Simulation summary

| Formula | Space group | Case | lab value | Theory | Remark | Result |
|---|---|---|---|---|---|---|
| AlCoRuNb | P4mm, tetragonal | -0.8% biaxial strain in the (001) plane | - | GGA-PBEsol | - | mean density of states in a window of roughly ±0.2 eV centred on E_F 0.753 states/eV per atom; mean Fermi velocity ⟨v_F⟩ 2.850 10⁵ m/s; strain energy per atom 2.178 meV/atom; half-trace of the in-plane stress tensor (compression negative) -2.706 GPa |
| Sn3N4 | I-43d | - | Sn3N4 (γ, spinel, Fd-3m): bulk modulus = 149 GPa (equation of state) | GGA-PBE | - | B_0 82 GPa |
| TaCo2 | Fd-3m | +1% biaxial strain in the (111) plane | - | DFT-LDA | - | mean density of states in a window of roughly ±0.2 eV centred on E_F 1.472 states/eV per atom; near-E_F spin polarization -12.08 %; highest spin magnetic moment among all atomic sites 0.282 Bohr magnetons |
| Al3GaIn2N6 | Cm, monoclinic | - | - | PBE0@PBE | - | calculated band-gap energy 3.35 eV |
| PdCo | R-3m, rhombohedral | - | - | GGA-PBEsol | - | unit-cell parameter a 2.647 Å; unit cell dimension c 12.68 Å; mass density 10.71 g/cm³; average nearest-neighbor distance ⟨d_NN⟩ 2.608 Å; d_min(Co–first shell) 2.608 Å; maximum first-shell bond length around cobalt 2.647 Å |
| LaI2 (lanthanum diiodide) | I4/mmm, tetragonal | - | - | vdW-DF-cx | - | mean density of states in a window of roughly ±0.2 eV centred on E_F 0.392 states/eV per atom; mean Fermi velocity ⟨v_F⟩ 4.460 10⁵ m/s; orientationally averaged unscreened plasma frequency 2.513 eV; free-carrier plasma energy in the ab plane 3.009 eV; unscreened plasma frequency along c 0.909 eV; direction-averaged ρλ 37.08 10⁻¹⁶ Ω m² |
| ordered SnS0.25Se1.75 | C2, monoclinic | - | - | DFT-LDA | doubtful: it relaxed to a cell whose proportions differ from the given one's by over 8% | cell volume per atom 28.2 Å³/atom |
| CuPTe2 | R-3m, rhombohedral | - | - | GGA-PBEsol | - | ΔE_f 0.10 eV/atom |
| MnCuP | P4/nmm, tetragonal | - | - | GGA-PBEsol | - | mean density of states in a window of roughly ±0.2 eV centred on E_F 0.310 states/eV per atom; highest spin magnetic moment among all atomic sites 2.689 Bohr magnetons |
| InGaNSb | Pm | - | - | PBE+D4 | - | ΔE_f 0.07 eV/atom |
| ordered Sn0.5Ge0.5S | Cm, monoclinic | -0.75% biaxial strain in the (001) plane | - | r²SCAN | doubtful: it relaxed to a cell whose proportions differ from the given one's by over 8% | cell volume per atom 23.1 Å³/atom |
| HfSnPb2O6 | R3m, rhombohedral | -4.5% uniaxial strain along [11-20], other dimensions held | - | GGA-PBE | - | average nearest-neighbor distance ⟨d_NN⟩ 2.119 Å; d_min(O–first shell) 2.009 Å; maximum first-shell bond length around oxygen 2.145 Å |
| hexagonal lanthanum sesquioxide | P-3m1, trigonal | +3% uniaxial strain along [11-20], other dimensions held | unstrained La2O3 (P-3m1): band gap = 6.0 eV (approximate) | GW (G0W0 from PBE) | - | calculated band-gap energy 5.01 eV |
| ilmenite FeTiO3 | R-3, rhombohedral | -1% uniaxial strain along [0001] | unstrained FeTiO3 (R-3): volume = 10.53 Å³/atom (diffraction) | SevenNet-0 (machine-learned potential) | - | cell volume per atom 10.9 Å³/atom |
| 4H-zinc monosulfide | - | started as P63mc (form 1) | band gap = 3.85 eV (4H) | GW (G0W0 from PBE) | - | calculated lowest direct band-gap energy E_dir 3.124 eV |
| InSe (indium(II) selenide) | - | sheet | - | GGA-PBE | - | electron affinity 4.67 eV |
| ordered W0.5Mo1.5IrPt | Pmm2, orthorhombic | +1.2% uniaxial strain along [010] | - | GGA-PBEsol | - | calculated band-gap energy 0.00 eV |
| Cd3Hg3S5Te | P3m1 | - | - | Stillinger-Weber (force field) | - | B_0 62 GPa |
| ordered Sc0.5Ga0.25Al0.25N | Cm, monoclinic | - | - | GGA-PBE | - | hole effective mass (harmonic mean over directions) 0.424 m₀ |
| SnHf3O8 | Cmmm, orthorhombic | - | - | GGA-PBEsol | - | cell volume per atom 10.7 Å³/atom |
| GeHfO4 | P2_1/m, monoclinic | - | - | GGA-PBEsol | - | mean Hf-site bond distance (CN = 4) 1.976 Å |
| ordered AlSb0.25P0.25As0.5 | Pm, monoclinic | - | - | GGA-PBEsol | - | calculated lowest direct band-gap energy E_dir 0.602 eV |
| PbTa2Si | Pmn2_1, orthorhombic | - | - | GGA-PBEsol | - | mean density of states in a window of roughly ±0.2 eV centred on E_F 0.533 states/eV per atom |
| AlNiRhRu | F-43m, cubic | - | - | WC | - | mean density of states in a window of roughly ±0.2 eV centred on E_F 1.333 states/eV per atom; mean Fermi velocity ⟨v_F⟩ 2.181 10⁵ m/s; near-E_F spin polarization -1.58 %; highest spin magnetic moment among all atomic sites 0.273 Bohr magnetons |
| Al2NP | P3m1, trigonal | +1% biaxial strain in the (11-20) plane | - | GGA-PBE | without LO-TO splitting | top zone-centre optical mode 617 1/cm |
| fluorite-type CuAl2 | Fm-3m, cubic | started as I4/mmm | CuAl2 (I4/mcm): formation enthalpy = -9.75 kcal/mol (298 K) | DFT-LDA | - | ΔE_f -0.21 eV/atom |
| In2Sr4PN | Amm2, orthorhombic | - | - | r²SCAN | - | ΔE_f -0.70 eV/atom |
| NbW4 | R-3m | - | - | SCAN | - | mean density of states in a window of roughly ±0.2 eV centred on E_F 0.381 states/eV per atom |
| MoSi2-type CuHf2 | I4/mmm, tetragonal | - | - | r²SCAN | - | minimum optical phonon frequency ω_min at the Γ point (imaginary modes negative) 126.7 1/cm |
| YAlO3 (yttrium monoaluminate) | I4/mcm, tetragonal | at 16 GPa | YAlO3 (P63/mmc) at ambient pressure: volume = 12.34 Å³/atom (diffraction) | GGA-PBEsol | - | cell volume per atom 9.3 Å³/atom |
| Pb2Ge | Fm-3m, cubic | - | - | GGA-PBE | - | cell volume per atom 31.2 Å³/atom |
| HfO2 (hafnium(IV) oxide) | P4_2/mnm, tetragonal | on the lattice of TiO2 | unstrained HfO2 (monoclinic, P21/c): band gap = 5.7 eV | GGA-PBEsol | - | calculated band-gap energy 4.25 eV |